Computed values

## monoclinic Y₂ScInN₄ (P2/m, No. 10)
MACE-MPA-0+D3(BJ) (machine-learned potential) results
polycrystalline shear modulus in the Voigt-Reuss-Hill approximation: 120.5 GPa
Hill-averaged Young's modulus: 293.6 GPa
Poisson's ratio (Hill): 0.218
v_L (polycrystal): 7.325 km s⁻¹
S-wave velocity of the polycrystalline material: 4.396 km s⁻¹
Debye temperature derived from elastic moduli: 614.1 K

## rhombohedral Bi₂RuFeO₆ (R3, No. 146)
MACE-MPA-0 (machine-learned potential) results
remark: not the ground state
polycrystalline shear modulus in the Voigt-Reuss-Hill approximation: 39.92 GPa
Hill-averaged Young's modulus: 106.0 GPa
elastic stiffness constant C11: 172.9 GPa
elastic stiffness constant C12: 101.8 GPa
elastic stiffness constant C13: 69.61 GPa
elastic stiffness constant C33: 122.8 GPa

## monoclinic HfSi₂GeO₈ (P2/m, No. 10)
MACE-MPA-0+D3(BJ) (machine-learned potential) results
polycrystalline shear modulus in the Voigt-Reuss-Hill approximation: 156.1 GPa
Hill-averaged Young's modulus: 389.6 GPa
Poisson's ratio (Hill): 0.248
v_L (polycrystal): 8.498 km s⁻¹
S-wave velocity of the polycrystalline material: 4.920 km s⁻¹
Debye temperature derived from elastic moduli: 772.0 K

## cubic SnSi₃C₄ (P4̄3m, No. 215)
MACE-MPA-0 (machine-learned potential) results
polycrystalline shear modulus in the Voigt-Reuss-Hill approximation: 116.1 GPa
Hill-averaged Young's modulus: 285.4 GPa
elastic stiffness constant C11: 279.6 GPa
elastic stiffness constant C12: 123.4 GPa
elastic stiffness constant C44: 151.5 GPa
Poisson's ratio (Hill): 0.229

## rhombohedral Cd₄Mg₃SeTe₆ (R3m, No. 160)
PET-MAD-S 1.6 (machine-learned potential) results
polycrystalline shear modulus in the Voigt-Reuss-Hill approximation: 12.32 GPa
Hill-averaged Young's modulus: 33.34 GPa
elastic stiffness constant C11: 58.24 GPa
elastic stiffness constant C12: 29.14 GPa
elastic stiffness constant C13: 25.69 GPa
elastic stiffness constant C33: 62.22 GPa

## monoclinic Cu₄In₃ScO₈ (P2/m, No. 10)
MACE-MPA-0 (machine-learned potential) results
polycrystalline shear modulus in the Voigt-Reuss-Hill approximation: 32.39 GPa
Hill-averaged Young's modulus: 88.63 GPa
Poisson's ratio (Hill): 0.368
v_L (polycrystal): 5.226 km s⁻¹
S-wave velocity of the polycrystalline material: 2.387 km s⁻¹
Debye temperature derived from elastic moduli: 331.7 K

## hexagonal Rb₂ThF₆ (P6̄2m, No. 189), lattice fixed to that of K₂ThF₆
SevenNet-0 (machine-learned potential) results
polycrystalline shear modulus in the Voigt-Reuss-Hill approximation: 20.63 GPa
Hill-averaged Young's modulus: 55.78 GPa
elastic stiffness constant C11: 86.96 GPa
elastic stiffness constant C12: 56.20 GPa
elastic stiffness constant C13: 37.45 GPa
elastic stiffness constant C33: 130.8 GPa

## trigonal Ga₂AlAs₃ (P3m1, No. 156), lattice fixed to that of In₂AlAs₃
GGA-PBE results
remark: doubtful
polycrystalline shear modulus in the Voigt-Reuss-Hill approximation: 30.40 GPa
Hill-averaged Young's modulus: 67.82 GPa
elastic stiffness constant C11: 73.20 GPa
elastic stiffness constant C12: 11.24 GPa
elastic stiffness constant C13: 4.37 GPa
elastic stiffness constant C33: 78.31 GPa

## hexagonal Mn₃Co₂Al₃ (P6̄m2, No. 187)
SevenNet-0 (machine-learned potential) results
polycrystalline shear modulus in the Voigt-Reuss-Hill approximation: 38.16 GPa
Hill-averaged Young's modulus: 102.0 GPa
elastic stiffness constant C11: 155.1 GPa
elastic stiffness constant C12: 99.79 GPa
elastic stiffness constant C13: 54.26 GPa
elastic stiffness constant C33: 212.9 GPa

## antifluorite dimagnesium silicide
GGA-PBEsol results
polycrystalline shear modulus in the Voigt-Reuss-Hill approximation: 46.33 GPa
Hill-averaged Young's modulus: 109.2 GPa
elastic stiffness constant C11: 119.2 GPa
elastic stiffness constant C12: 25.25 GPa
elastic stiffness constant C44: 45.91 GPa
Poisson's ratio (Hill): 0.178
expt.: shear modulus 47.6 GPa (Voigt average from measured stiffnesses), Young's modulus 120 GPa (antifluorite), C11 121 GPa, C12 22 GPa (300 K), C44 46.4 GPa (single crystal, 298 K, adiabatic), Poisson's ratio 0.18

## LuVCd (Fmm2)
MACE-MPA-0 (machine-learned potential) results
remark: doubtful: it relaxed to a cell whose proportions differ from the given one's by over 8%
polycrystalline shear modulus in the Voigt-Reuss-Hill approximation: 28.27 GPa
Hill-averaged Young's modulus: 74.44 GPa
Poisson's ratio (Hill): 0.317
v_L (polycrystal): 3.453 km s⁻¹
S-wave velocity of the polycrystalline material: 1.789 km s⁻¹
Debye temperature derived from elastic moduli: 215.4 K

## MgTe (Fm-3m)
PBE+D4 results
polycrystalline shear modulus in the Voigt-Reuss-Hill approximation: 36.66 GPa
Hill-averaged Young's modulus: 88.06 GPa

## Cu (Fm-3m)
PET-OMat-S (machine-learned potential) results
polycrystalline shear modulus in the Voigt-Reuss-Hill approximation: 48.93 GPa
Hill-averaged Young's modulus: 132.0 GPa
elastic stiffness constant C11: 177.9 GPa
elastic stiffness constant C12: 128.9 GPa
elastic stiffness constant C44: 77.52 GPa
expt.: shear modulus 48.3 GPa (293 K, isotropic aggregate), Young's modulus 130 GPa (soft), C11 168.4 GPa (single crystal, 300 K, adiabatic), C12 123 GPa (fcc, single crystal, 298 K), C44 75.4 GPa (fcc)

## wurtzite InAs (P63mc)
GGA-PBEsol results
remark: doubtful
polycrystalline shear modulus in the Voigt-Reuss-Hill approximation: 23.40 GPa
Hill-averaged Young's modulus: 61.52 GPa
elastic stiffness constant C11: 87.93 GPa
elastic stiffness constant C12: 46.13 GPa
elastic stiffness constant C13: 30.43 GPa
elastic stiffness constant C33: 108.4 GPa
expt.: InAs (F-43m): shear modulus 28 GPa, Young's modulus 76 GPa (polycrystal)

## rhombohedral Zn₂PI (R3m, No. 160)
PET-MAD-S 1.6+D3(BJ) (machine-learned potential) results
polycrystalline shear modulus in the Voigt-Reuss-Hill approximation: 20.06 GPa
Hill-averaged Young's modulus: 51.09 GPa
elastic stiffness constant C11: 102.7 GPa
elastic stiffness constant C12: 33.37 GPa
elastic stiffness constant C13: 10.99 GPa
elastic stiffness constant C33: 50.64 GPa

## tetragonal YCo₄Al₈ (I4/mmm, No. 139)
PET-OMat-S (machine-learned potential) results
polycrystalline shear modulus in the Voigt-Reuss-Hill approximation: 81.48 GPa
Hill-averaged Young's modulus: 201.3 GPa
elastic stiffness constant C11: 272.6 GPa
elastic stiffness constant C12: 66.82 GPa
elastic stiffness constant C13: 49.81 GPa
elastic stiffness constant C33: 263.5 GPa

## monoclinic TaWGe₂Si₂ (C2, No. 5)
PET-OMat-S (machine-learned potential) results
polycrystalline shear modulus in the Voigt-Reuss-Hill approximation: 96.48 GPa
Hill-averaged Young's modulus: 244.4 GPa
Poisson's ratio (Hill): 0.266
v_L (polycrystal): 5.404 km s⁻¹
S-wave velocity of the polycrystalline material: 3.050 km s⁻¹
Debye temperature derived from elastic moduli: 408.6 K

## trigonal Cu₂ScAlO₄ (P3̄m1, No. 164)
SevenNet-0 (machine-learned potential) results
polycrystalline shear modulus in the Voigt-Reuss-Hill approximation: 49.96 GPa
Hill-averaged Young's modulus: 133.9 GPa
elastic stiffness constant C11: 187.8 GPa
elastic stiffness constant C12: 76.15 GPa
elastic stiffness constant C13: 92.32 GPa
elastic stiffness constant C33: 464.3 GPa

## ilmenite-type zinc tin trioxide
r²SCAN results
polycrystalline shear modulus in the Voigt-Reuss-Hill approximation: 48.08 GPa
Hill-averaged Young's modulus: 131.8 GPa
elastic stiffness constant C11: 311.0 GPa
elastic stiffness constant C12: 155.9 GPa
elastic stiffness constant C13: 101.3 GPa

## CdPb3SeTe3 (P4/mmm)
PET-OMat-S (machine-learned potential) results
polycrystalline shear modulus in the Voigt-Reuss-Hill approximation: 19.73 GPa
Hill-averaged Young's modulus: 50.76 GPa
elastic stiffness constant C11: 94.56 GPa
elastic stiffness constant C12: 14.92 GPa
elastic stiffness constant C13: 12.13 GPa
elastic stiffness constant C33: 88.98 GPa

## zinc-blende cadmium(II) telluride (F4̄3m, No. 216)
PET-OMAD-S (machine-learned potential) results
polycrystalline shear modulus in the Voigt-Reuss-Hill approximation: 13.58 GPa
Hill-averaged Young's modulus: 36.68 GPa
elastic stiffness constant C11: 51.54 GPa
elastic stiffness constant C12: 35.43 GPa
elastic stiffness constant C44: 19.27 GPa
Poisson's ratio (Hill): 0.350
expt.: shear modulus 13.9 GPa (polycrystal), Young's modulus 35.9 GPa (ceramic, 298 K, hot pressed), C11 53.5 GPa (cubic), C12 36.5 GPa (cubic, single crystal, 300 K, ultrasonic or resonance frequency), C44 19.9 GPa (cubic, single crystal), Poisson's ratio 0.4

## orthorhombic FeCoB (Amm2, No. 38)
PET-OMat-S (machine-learned potential) results
polycrystalline shear modulus in the Voigt-Reuss-Hill approximation: 116.1 GPa
Hill-averaged Young's modulus: 298.9 GPa
Poisson's ratio (Hill): 0.287
v_L (polycrystal): 7.045 km s⁻¹
S-wave velocity of the polycrystalline material: 3.849 km s⁻¹
Debye temperature derived from elastic moduli: 617.4 K

## orthorhombic Fe₂CoPd₂Ni₃ (Pmm2, No. 25)
PET-OMat-S (machine-learned potential) results
polycrystalline shear modulus in the Voigt-Reuss-Hill approximation: 80.88 GPa
Hill-averaged Young's modulus: 202.0 GPa

## orthorhombic ZrWGe (Ima2, No. 46)
PET-OMAD-S (machine-learned potential) results
polycrystalline shear modulus in the Voigt-Reuss-Hill approximation: 85.76 GPa
Hill-averaged Young's modulus: 221.6 GPa

## monoclinic Ge₃Si₃N₈ (Cc, No. 9)
MACE-MPA-0 (machine-learned potential) results
polycrystalline shear modulus in the Voigt-Reuss-Hill approximation: 103.2 GPa
Hill-averaged Young's modulus: 260.3 GPa
Poisson's ratio (Hill): 0.261
theoretical Vickers hardness (H_v, empirical model): 15.58 GPa
v_L (polycrystal): 8.703 km s⁻¹
S-wave velocity of the polycrystalline material: 4.949 km s⁻¹

## rock-salt ScC (Fm-3m)
PET-MAD-S 1.6 (machine-learned potential) results
polycrystalline shear modulus in the Voigt-Reuss-Hill approximation: 75.47 GPa
Hill-averaged Young's modulus: 195.4 GPa
elastic stiffness constant C11: 311.3 GPa
elastic stiffness constant C12: 82.14 GPa
elastic stiffness constant C44: 56.71 GPa
Poisson's ratio (Hill): 0.295

## tetragonal tungsten(VI) sulfide (P4/nmm, No. 129)
PET-OMAD-S (machine-learned potential) results
remark: doubtful: it relaxed to a cell whose proportions differ from the given one's by over 8%
polycrystalline shear modulus in the Voigt-Reuss-Hill approximation: 12.33 GPa
Hill-averaged Young's modulus: 31.54 GPa
elastic stiffness constant C11: 87.33 GPa
elastic stiffness constant C12: 58.83 GPa
elastic stiffness constant C13: 8.53 GPa
elastic stiffness constant C33: 10.20 GPa

## rhombohedral Ga₇AlP₂As₆ (R3, No. 146)
PET-OMat-S+D3(BJ) (machine-learned potential) results
polycrystalline shear modulus in the Voigt-Reuss-Hill approximation: 45.64 GPa
Hill-averaged Young's modulus: 112.1 GPa
elastic stiffness constant C11: 131.0 GPa
elastic stiffness constant C12: 43.26 GPa
elastic stiffness constant C13: 35.12 GPa
elastic stiffness constant C33: 128.7 GPa

## cubic HfPtSi (F4̄3m, No. 216)
PET-OMat-S+D3(BJ) (machine-learned potential) results
polycrystalline shear modulus in the Voigt-Reuss-Hill approximation: 72.54 GPa
Hill-averaged Young's modulus: 190.0 GPa
elastic stiffness constant C11: 247.6 GPa
elastic stiffness constant C12: 125.9 GPa
elastic stiffness constant C44: 81.59 GPa
Poisson's ratio (Hill): 0.310

## cubic NiRu (Pm3̄m, No. 221), under 1.5 GPa
SevenNet-0 (machine-learned potential) results
polycrystalline shear modulus in the Voigt-Reuss-Hill approximation: 35.56 GPa
Hill-averaged Young's modulus: 102.0 GPa
elastic stiffness constant C11: 266.4 GPa
elastic stiffness constant C12: 252.3 GPa
elastic stiffness constant C44: 87.68 GPa
Poisson's ratio (Hill): 0.434

## RuPtNiSi6 (P3m1)
MACE-MPA-0 (machine-learned potential) results
polycrystalline shear modulus in the Voigt-Reuss-Hill approximation: 23.07 GPa
Hill-averaged Young's modulus: 65.97 GPa
elastic stiffness constant C11: 183.9 GPa
elastic stiffness constant C12: 141.9 GPa
elastic stiffness constant C13: 138.3 GPa
elastic stiffness constant C33: 209.0 GPa

## Sc4YN5 (I4/mmm)
PET-OMAD-S (machine-learned potential) results
polycrystalline shear modulus in the Voigt-Reuss-Hill approximation: 152.7 GPa
Hill-averaged Young's modulus: 361.8 GPa
elastic stiffness constant C11: 398.3 GPa
elastic stiffness constant C12: 89.65 GPa
elastic stiffness constant C13: 85.15 GPa
elastic stiffness constant C33: 404.3 GPa